First-principles data

α-Sn [Fd-3m], (110) plane strained biaxially by +1%
functional: PET-OMat-S (machine-learned potential)
average volume per atom: 37.3 Å³/atom
experimental value: unstrained Sn (Fd-3m): volume 34.19 Å³/atom (diffraction)

Au2H2SeS [Cm]
functional: rVV10
crystal density: 7.050 g/cm3
average nearest-neighbor distance: 1.741 Å
average distance between each S atom and its closest neighbour: 1.367 Å
average distance between each Se atom and its closest neighbour: 1.504 Å

CsLaIn2I6 [R3], -0.8% biaxial strain in the (0001) plane
functional: HSE03
computed bandgap energy: 2.72 eV

W2IrPt [I4/mmm]
functional: PBEsol
directionally averaged resistivity–mean free path product: 8.650 10⁻¹⁶ Ω m²
basal-plane ρλ: 7.469 10⁻¹⁶ Ω m²
c-axis resistivity–mean free path product: 12.65 10⁻¹⁶ Ω m²
polycrystalline Poisson's ratio ν (Hill average): 0.263
polycrystalline longitudinal sound velocity: 5.370 km/s
vt (polycrystal): 3.047 km/s

GaB4As5 [Cm]
functional: r2SCAN+D4+SOC
remark: doubtful: it includes the strain energy of another functional's geometry
formation energy per atom: -0.08 eV atom⁻¹

monoclinic SrCd5O6 [C2/m]
functional: PBEsol
average volume per atom: 13.5 Å³/atom

tetragonal InAlN2 [P-4m2], at a pressure of 1.5 GPa
functional: HSE06@PBE
computed lowest direct band-gap energy E_dir: 2.302 eV
experimental value: Al0.5In0.5N (alloy, wurtzite, P63mc): optical gap 2.56 eV (film, sputtered on sapphire, degenerate n-type 10^20-10^21 cm-3, Burstein-Moss shifted)

In2BPSb2 [I-4m2]
functional: r2SCAN
formation energy per atom: 0.10 eV atom⁻¹

monoclinic Pt10InGa [C2/m]
functional: HSE06
electronic density of states near the Fermi level (within about 0.4 eV): 0.628 states/eV per atom
Pt5In–Pt5Ga mixing energy (Cmmm endmembers as reference): 7.649 meV per atom

tetragonal B2PAs [P-4m2], +1.5% biaxial strain in (100), no Poisson relaxation
functional: GFN1-xTB (tight binding)
remark: without LO-TO splitting
highest optical phonon frequency at Γ: 721 cm⁻¹

monoclinic MgCd3S3Se [Cm]
functional: r2SCAN
average volume per atom: 25.5 Å³/atom

MnNi5 [P-6m2]
functional: LDA
computed bandgap energy: 0.00 eV